Simulation summary

hexagonal Cd3PtGa3Ge2 (P-62m, No. 189), at 6 GPa / HSE06 / calculated band gap 0.00 eV
orthorhombic Li3NbS2Se2 (Cmm2, No. 35), (100) in-plane biaxial strain of +0.8% / HSE06 / calculated band gap 3.44 eV
tetragonal MnPd (P4/mmm, No. 123), (001) in-plane biaxial strain of +2% / HSE06 (remark: not the ground state) / calculated band gap 0.00 eV
orthorhombic CBr3F (tribromofluoromethane) (Pnma, No. 62) / mBEEF / calculated band gap 3.97 eV
Cu3AsS3Se (Cm) / HSE06 (remark: doubtful) / calculated band gap 0.48 eV
monoclinic C9H3I2NO2S (C2/c, No. 15) / r²SCAN+D4 / calculated band gap 2.76 eV
IrB (Cmcm), +3% biaxial strain in the (010) plane, other dimensions held / r2SCAN / calculated band gap 0.00 eV
trigonal Ni2PdSn2 (P3m1, No. 156) / LDA / calculated band gap 0.00 eV
trigonal ordered MgS0.125Se0.875 (P3m1, No. 156) / GW (G₀W₀@PBEsol) / calculated band gap 4.06 eV
rhombohedral YInSe3 (R3m, No. 160) / LDA / calculated band gap 0.80 eV
Sr2CuO2Cl2 (I4/mmm), +3% uniaxial strain along [110], other dimensions held / r2SCAN / calculated band gap 0.00 eV; vs observed: unstrained Sr2CuO2Cl2 (I4/mmm): optical gap 2.0 eV (roughly, at the peak of the charge-transfer exciton, at an unstated temperature, from the optical absorption spectrum)
Mg3Zn4Te7 (Cm), on the lattice of Cd3Zn4Te7 / M05-2X / calculated band gap 4.70 eV
trigonal SrCaAu2Ga2 (P-3m1, No. 164), under uniaxial strain of -2% in the [0001] direction / PBEsol+D3(BJ)+SOC / calculated band gap 0.00 eV
trigonal MgTiF6 (magnesium hexafluorotitanate) (P-31c, No. 163), uniaxial ε_[0001] = +3%, ε_⊥ = 0 / HSE06 / calculated band gap 6.93 eV
trigonal Co5Al3 (P3m1, No. 156) / HISS / calculated band gap 0.00 eV
rhombohedral CdGaSbTe (R3m, No. 160) / r2SCAN / calculated band gap 0.24 eV
triclinic As2S3 (arsenic trisulfide) (P-1, No. 2), (001) in-plane biaxial strain of +2% / r²SCAN+D3(BJ) / calculated band gap 2.08 eV; vs observed: unstrained As2S3 (amorphous): optical gap 2.4 eV (optical absorption and photoconductivity)
cubic SbS (F-43m, No. 216) / HSE06+D3(BJ) / calculated band gap 0.00 eV
C24H12B2N4S4 (P-1) / DD-r²SCANH (remark: doubtful: the k-mesh, or the interpolation on it, may be too coarse) / calculated band gap 1.61 eV
monoclinic lanthanum niobate, [100], [010] shear strain component = +2.25% / HSE06 / calculated band gap 5.47 eV; vs observed: unstrained LaNbO4 (monoclinic fergusonite, C2/c): band gap 4.35 eV (powder, UV-vis diffuse reflectance)
cubic Mg6Si2NF (Fm-3m, No. 225), (111) in-plane biaxial strain of -0.8% / TPSS / calculated band gap 0.00 eV
Cu2SnTe3 (Imm2), at 2 GPa / HSE06 (remark: doubtful) / calculated band gap 0.30 eV
tetragonal Hf6ZrTiAs2 (P4/mmm, No. 123) / AM05 / calculated band gap 0.00 eV
triclinic C22H32Se4 (P-1, No. 2), same cell size and shape as C22H32S4 / PBEsol+D3 / calculated band gap 1.33 eV
tetragonal LaMnAl6 (P4/mmm, No. 123), spins antiparallel between neighbouring (001) planes / HSE06 / calculated band gap 0.00 eV
trigonal Co3AuAl4 (P3m1, No. 156) / HSE12 / calculated band gap 0.00 eV
monoclinic Ca2ScFe3O8 (Cm, No. 8), same cell size and shape as Ca2ScIn3O8 / PBEsol+DMFT / calculated band gap 3.38 eV
triclinic C38H52N2Se2 (P-1, No. 2) / HISS / calculated band gap 2.55 eV
cubic Ti3Sn (Pm-3m, No. 221), (110) in-plane biaxial strain of -2.4% / MS-B86bl / calculated band gap 0.00 eV
MgBeMn2Te4 (R3m) / HSE06 (remark: not the ground state) / calculated band gap 1.77 eV
trigonal Co3NiAl4 (P3m1, No. 156) / LDA / calculated band gap 0.00 eV
trigonal AlBNP (P3m1, No. 156) / r²SCAN+rVV10 / calculated band gap 0.00 eV